{"formula": "Bi3Ba5", "sg": "P6_3/mcm, #193", "xc": "revPBE+D3(BJ)", "calculated band gap [eV]": 0.0}
{"formula": "In3AlP2As2", "sg": "Cm", "case": "-2% biaxial strain in the (001) plane", "xc": "PW91", "calculated band gap [eV]": 0.7}
{"formula": "GaIn3O6", "sg": "Cm", "case": "+1.6% biaxial strain in the (001) plane", "xc": "PET-OMAD-S (machine-learned potential)", "volume [Å³/atom]": 13}
{"formula": "Tl2Hf3Mg3", "sg": "Amm2, #38", "xc": "LDA", "calculated band gap [eV]": 0.0}
{"formula": "InAl2Sb3", "sg": "P3m1", "case": "-0.5% uniaxial strain along [0001]", "xc": "PBE+D3", "volume [Å³/atom]": 32}
{"formula": "ordered Sn0.25Si0.75O2", "sg": "R3m, #160", "xc": "rigid-ion Morse (force field)", "volume [Å³/atom]": 20}
{"formula": "AsAl2BN4", "sg": "Cm", "case": "at 6 GPa", "xc": "SCAN", "hole mass (harmonic mean over directions) [m_e]": 1.019}
{"formula": "BiPb2NbO6", "sg": "P4/mmm", "xc": "MACE-MPA-0 (machine-learned potential)", "volume [Å³/atom]": 16}
{"formula": "Pb3CGe2", "sg": "I-4m2, #119", "xc": "PBE+D3(BJ)+SOC", "remark": "doubtful: it includes the strain energy of another functional's geometry", "formation energy [eV/atom]": 0.8}
{"formula": "ScGe", "sg": "Cmcm, #63", "xc": "r2SCAN", "remark": "doubtful: it includes the strain energy of another functional's geometry", "formation energy [eV/atom]": -0.9}
{"formula": "Fe", "sg": "P4_132, #213", "xc": "SevenNet-l3i5 (machine-learned potential)", "volume [Å³/atom]": 11, "measured": "Fe (Im-3m): volume = 11.84 Å³/atom (diffraction)"}
{"formula": "Al4As3", "sg": "R-3m, #166", "case": "in the Sn4As3 lattice", "xc": "r2SCAN", "remark": "doubtful", "density of states within about 0.2 eV of the Fermi level [states/eV per atom]": 0.351}